- rhombohedral Hg3B2O6 in No. 167, free-standing 2D crystal, thickness of 2 layers: LDA electron affinity 3.86 eV
- tetragonal BaTiO3 in No. 99, neutral barium vacancy (VBa), 30-atom cell, chemical potentials of the pure elements: r2SCAN (remark: doubtful: it includes the strain energy of another functional's geometry) formation energy E_f 9.84 eV
- orthorhombic In3PSb2(010) surface in No. 44, 13.4 Å thick film: PBEsol surface energy γ 0.44 J/m²
- tetragonal ordered Si2.5Ge0.5C2 in No. 82, neutral germanium on the silicon site (GeSi) (4-fold site), 40-atom host supercell: HSE06@PBE calculated largest energy gap near the Fermi level 1.660 eV, calculated HOMO-LUMO gap 1.660 eV
- Pb2SSe in R-3m, (11-20) surface, 6.5 Å film: PBE surface energy γ 0.52 J/m²
- 1T-CrTe2 in No. 164: PBEsol magnetic moment 0.80 μB/atom; vs experiment: saturation moment per atom 0.7 μB (magnetisation)
- tetragonal ordered Mg0.2Zn0.8O(100) surface in No. 82, 7.2 Å thick film: r2SCAN electron affinity 4.47 eV; vs experiment: Mg0.2Zn0.8O (P63mc): electron affinity 3.7 eV (film, UPS and UV-vis Tauc gap)
- cubic ordered Sn0.375Ge0.625 in No. 215: PBE polycrystalline longitudinal sound velocity 4.111 km s⁻¹, transverse elastic wave velocity in the polycrystal 2.415 km s⁻¹, θ_D from elastic constants 261.1 K
- orthorhombic Pb3SSe2(001) surface in No. 71, 19.2 Å thick film: LDA (remark: doubtful: the gap is so narrow that the bands may be crossed or inverted) calculated lowest direct band-gap energy E_dir 0.141 eV
- 2H-WTe2 in No. 194, free-standing 2D crystal, thickness of 2 layers: rVV10 electron affinity 3.82 eV
- cubic CsRbCaZnBr6 in No. 216: SCAN (remark: doubtful) directionally averaged hole effective mass (harmonic mean) 1.194 mₑ
- monoclinic Ga2AlN3 in No. 6: PBEsol unit-cell parameter a 5.457 Å, length of lattice vector b 3.153 Å, c-axis lattice parameter 7.721 Å, density 5.210 g/cc, avg. NN distance r_NN 1.914 Å, conventional unit-cell parameter β 90.04 deg
- rhombohedral CdZnSeTe(11-20) surface in No. 160, 8.8 Å thick film: WC electron affinity 3.84 eV
- cuprite-type Ag2O in Pn-3m, (111) surface, 5.4 Å film: LDA ionization potential (IP) 5.65 eV
- triclinic In8O11N in No. 1, near configuration: r²SCANh+D4 net spin magnetic moment per cell 2 μB, maximum site-projected spin moment 0.761 μB
- KTaO3 in P4/mmm, neutral Ta vacancy, under -1% of biaxial strain in the (001) plane, 30-atom cell: r2SCAN net spin magnetic moment per cell 5 μB, maximum site-projected spin moment 0.696 μB
- triclinic SnCSi4 in No. 1: PBEsol V/N 18.0 Å3/atom
- tetragonal ReSTe in No. 119, neutral tellurium vacancy (VTe), 24-atom host supercell: PBE0 (remark: doubtful: the run may have ended in a false, metastable or unconverged electronic or spin state) calculated HOMO-LUMO gap 0.000 eV, net spin magnetic moment per cell 0.500 μB, maximum site-projected spin moment 0.399 μB
- monoclinic FeTi2S2Se2 in No. 12: PBEsol lowest zone-center optical phonon frequency (negative if imaginary) 126.0 cm^-1
- Sc3Al, film with its surfaces parallel to the (111) planes, ~10 Å thick, outermost Sc replaced by Mg: PBE average DOS within approximately ±0.2 eV of the Fermi level 1.006 states/eV per atom
- 4H-ZnSe(10-10) surface in No. 186, 10.4 Å thick film: HSE06@PBE ionization potential (IP) 6.25 eV; vs experiment: ZnSe (F-43m): ionisation energy 6.7 eV (approximate)
- orthorhombic Ta2O5(010) surface in No. 59, 13.0 Å thick film: HSE06@PBE electron affinity 3.92 eV; vs experiment: Ta2O5 (phase not stated): electron affinity 3.3 eV
- rutile SnO2(001) surface in No. 136, 6.4 Å thick film: PBE+D3 calculated energy band gap 0.70 eV; vs experiment: bulk SnO2 (rutile, P42/mnm): band gap 3.8 eV (powder, UV-vis-NIR diffuse reflectance)
- L10 NiFe, neutral nickel vacancy (VNi), supercell size: 32 atoms, chemical potential limit: Ni-rich: PBEsol formation energy E_f 2.38 eV